First-principles data

| Crystal | Symmetry | Case | Theory | Result | experiment |
|---|---|---|---|---|---|
| CsRbKSnBS₅ | P1̄, triclinic | - | r2SCAN+rVV10 | heat of formation -1.08 eV per atom | - |
| Sc₂IF₅ | P4/mbm, tetragonal | - | r2SCAN | magnetization M 0.00 μB/atom | - |
| In₂₇As₂₆I | F4̄3m, cubic | - | PBEsol | magnetization M 0.00 μB/atom | - |
| KPtGa2 | P21/c | (001) surface | r2SCAN+rVV10 | surface energy per unit area 0.57 J m⁻² | - |
| Li₂CaMg₄Al₂N₆ | P1̄, triclinic | - | r2SCAN | shear modulus 78 GPa; tensile modulus 186 GPa | - |
| MoCrB₂ | I4₁md, tetragonal | - | LDA | mass density 7.80 g/cm³; decomposition energy (negative if stable) 38 meV/atom; D(E_F) 0.43 per eV per atom | - |
| Co4NiPt | C2 | (001) surface | r2SCAN | surface energy per unit area 1.61 J m⁻² | - |
| tungsten(IV) telluride (WTe₂) | C2/m, monoclinic | - | HSE06 | calculated VBM–CBM gap 0.00 eV | WTe2 (1T' monolayer, Pmn21): band gap 0.06 eV (monolayer, film, doped, ARPES) |